First-principles data

HfZrSe2Te2 (space group P-3m1)
functional: DFT (LDA)
remark: doubtful: it includes the strain energy of another functional's geometry
formation energy: -1.1 eV/atom

cubic perovskite BTO, +1% biaxial strain in the (001) plane
functional: PET-OMat-S (machine-learned potential)
cell volume per atom: 13 Å^3/atom
experiment: unstrained BaTiO3 (Pm-3m): volume 13.61 Å³/atom (diffraction)

TiSO5 (space group Pnma)
functional: rSCAN
cell volume per atom: 14 Å^3/atom
experiment: volume 12.95 Å³/atom (298 K, diffraction)

hexagonal lanthanum chloride, at 6 GPa
functional: DFT-PBEsol
cell volume per atom: 23 Å^3/atom

Pt₂HgTe₃ (space group P3̄m1, no. 164), -2% biaxial strain in the (0001) plane
functional: DFT-PBEsol
cell volume per atom: 24 Å^3/atom

BaCr₂Si₂O₈ (space group P3̄m1, no. 164)
functional: PBE+U
magnetic moment per atom: 0.0 μB per atom

Sr₂SiMnO₆ (space group P3̄m1, no. 164)
functional: DFT-PBEsol
remark: not the ground state
cell volume per atom: 12 Å^3/atom

BaCdBiF (space group P4/nmm, no. 129)
functional: GW (G₀W₀@PBE)
calculated bandgap: 0.7 eV

Nb₄CN₃ (space group Pmmm, no. 47)
functional: DFT-PBEsol
cell length a: 3.103 Å
lattice parameter b: 4.388 Å
unit-cell parameter c: 6.245 Å
mass density: 8.314 g cm⁻³
⟨d_NN⟩: 2.186 Å

Ge₃C (space group P3m1, no. 156)
functional: DFT-PBE
DOS near E_F (about ±0.2 eV): 0.190 states/eV per atom
average electron speed at the Fermi level: 4.432 10⁵ m/s

α-Ga₄GeO₈ (space group C2/m, no. 12)
functional: DFT-PBEsol
cell volume per atom: 11 Å^3/atom
experiment: volume 10.84 Å³/atom (diffraction)

VZrCN (space group R3m, no. 160)
functional: SevenNet-0 (machine-learned potential)
cell volume per atom: 11 Å^3/atom

NaHg₃ (space group Pm3̄m, no. 221)
functional: AM05
remark: doubtful: the pseudopotential, basis or grid may have caused an error
cell volume per atom: 20 Å^3/atom

ordered W₀.₈Mo₀.₂N (space group P6̄m2, no. 187), -1% uniaxial strain along [0001]
functional: DFT-r2SCAN
strain averaged over the two transverse directions: 0.324 %

titanium carbide (space group P6₃/mmc, no. 194)
functional: DFT-PBE
mass density: 4.086 g cm⁻³
⟨d_NN⟩: 2.089 Å
cell length a: 3.618 Å
unit-cell parameter c: 4.292 Å
⟨d_NN⟩ (Ti site, 4-fold coordination): 2.103 Å
experiment: a = 3.06 Å (hexagonal martensite, deformation-induced martensite); TiC (Fm-3m): density 4.91 g/cm³ (293 K)

SrTi3O6 (space group P4/mmm)
functional: MACE-MPA-0 (machine-learned potential)
elastic stiffness coefficient c44: 0.60 GPa